Simulation summary

At the PBE level, cubic NaTaO3 (Pm-3m) (+1% biaxial strain in the (001) plane) shows a theoretical smallest direct gap of 3.078 eV. In the lab, unstrained NaTaO3 (orthorhombic perovskite, Pnma) shows a band gap of 4.0 eV.
At the MACE-MPA-0 (machine-learned potential) level, SnSr₂S₄ (Ama2) shows a volume of 27.6 Å³ per atom. In experiments on SnSr2S4 (Ama2), the volume is 26.61 Å³/atom (diffraction).
According to TPSS, C14 Mn₂Ta (remark: doubtful: it includes the strain energy of another functional's geometry) has a formation energy of -0.23 eV per atom. Experiment gives it a formation enthalpy of -43.51 kJ/mol (C14 Laves, MgZn2-type, high-temperature direct synthesis calorimetry).
At the MS2 level, Cs2CdSe2O6 (R-3m) shows a mean electron effective mass of 0.67 electron masses.
At the PET-OMat-S (machine-learned potential) level, FePd₂Co₂ (R3m) shows an elastic constant C44 of 12.95 GPa, a Poisson's ratio (Hill average) of 0.426, a longitudinal speed of sound in a polycrystal of 4.630 km/s, a transverse speed of sound in a polycrystal of 1.666 km/s and an elastic Debye temperature of 239.4 K.
According to rev-vdW-DF2, a two-dimensional crystal of WTeSe (remark: without LO-TO splitting) has a highest zone-center phonon frequency of 276 cm⁻¹.
According to SevenNet-0 (machine-learned potential), CoAgCu6 (P4/mmm) (-2% biaxial strain in the (001) plane) has a volume of 12.4 Å³ per atom.
According to vdW-DF-cx, Ti₃BaO₆ (P4/mmm) has a density of states within about 0.2 eV of the Fermi level of 0.397 states/eV per atom, a spin polarisation near the Fermi level of 59.93 % and a largest spin moment on one atom of 1.515 μB.